Calculated properties

According to PBE, GaAlS3 (space group C2/m) has an a of 15.53 Å, a lattice parameter b of 3.657 Å and a cell parameter along the c axis of 7.059 Å.
At the PBEsol level, LaScTa2O8 (space group Cm, #8) shows an a of 14.96 Å, a lattice parameter b of 3.892 Å, a cell parameter along the c axis of 5.487 Å, a density of 7.019 g/cc, a mean nearest-neighbour distance of 1.981 Å and a conventional unit-cell parameter β of 93.92 deg.
At the r²SCAN level, the (010) facet of CdAs (space group Pbca, #61) (thickness t = 7.8 Å) shows an EA of 3.80 eV.
At the PBE level, a vanadium atom occupying a Cr lattice site in LaCrSb3 (lanthanum chromium triantimonide) (space group Pbcm, #57) (x_V = 25%) shows a DOS near EF (about ±0.4 eV) of 0.572 states/eV per atom, a spin polarization near EF of 20.00 %, a total magnetic moment per cell of 8.099 μB and a largest single-site spin moment (m_max) of 2.567 μB.
According to PET-OMat-S (machine-learned potential), FePdSi2 (space group P21, #4) has a volume per atom of 12.5 Å3/atom.
According to r²SCAN, a sheet of B3P2N (space group Cmcm) (1 layer) (remark: doubtful: it includes the strain energy of another functional's geometry) has a formation enthalpy of -0.35 eV atom⁻¹.
According to LDA, CoAg (space group P-6m2) has a net magnetization of 0.91 μ_B/atom.
Experiment gives bulk CdZnSe2 (alloy, F-43m) a band gap of 2.1 eV (experimental value quoted from Adachi's 2009 compilation). According to HSE06@PBE, the (11-20) facet of CdZnSe2 (space group P3m1, #156) (thickness t = 6.2 Å) has a calculated Eg of 2.83 eV.
According to r2SCAN+rVV10, a 2D sheet of Bi4Sb2STe8 (space group C2/m, #12) (thickness 1 layer) has a mean nearest-neighbour distance of 3.019 Å, a vertical height h between the lowest and highest atoms of 7.502 Å, an a of 4.285 Å and a lattice parameter b of 22.27 Å.
At the PBEsol level, Bi_Ti in Ba3TaTi2O9 (space group P2/m, #10) (1 out of 4) (remark: doubtful) shows a DOS near EF (about ±0.4 eV) of 0.152 states/eV per atom.
According to LDA, LaYTaNbO8 (space group C2) has a formation energy referenced to the C2 phases of LaYTa2O8 and LaYNb2O8 of 0.524 meV atom⁻¹ and a reciprocal of the direction-averaged inverse hole effective mass of 1.784 m_0.
According to PBE, a 2D sheet of LiOH (lithium hydroxide) (space group P4/nmm, #129) (2-layer) has an EA of 0.71 eV.